DFT results

AlS [Fmm2] was studied in SevenNet-l3i5+D3(BJ) (machine-learned potential) (remark: without LO-TO splitting), where its highest zone-center phonon frequency equals 573 cm-1. Bi$_2$CaO$_6$ [P$\bar{3}$1m] was studied in DFT (r2SCAN), where its hole mass (harmonic mean over directions) equals 3.598 m_e, its shear modulus (Hill average) equals 43.52 GPa, its Young's modulus (Hill average) equals 112.6 GPa, its elastic constant C11 equals 199.3 GPa and its elastic constant C12 equals 103.2 GPa. Within PET-MAD-S 1.6 (machine-learned potential), Cs2GeP2 [Ibam] is found to have a shear modulus (Hill average) of 8.26 GPa, a Young's modulus (Hill average) of 21.80 GPa, a Poisson's ratio (Hill average) of 0.320, a longitudinal speed of sound in a polycrystal of 2.835 km/s, a transverse speed of sound in a polycrystal of 1.460 km/s and an elastic Debye temperature of 149.8 K. Within PBEsol on HSE06 bands+SOC, GaAlN2 [R-3m] (+3% shear strain between [0001] and [1-100]) is found to have an electron mobility at 300 K (mean over directions) of 525.1 cm²/(V s). Measurements on Al0.5Ga0.5N (alloy, P63mc) find an electron mobility of 33.6 cm²/(V s) (film, doped, 1.4e+18 carriers per cm³, 295 K, Hall mobility, van der Pauw Hall effect).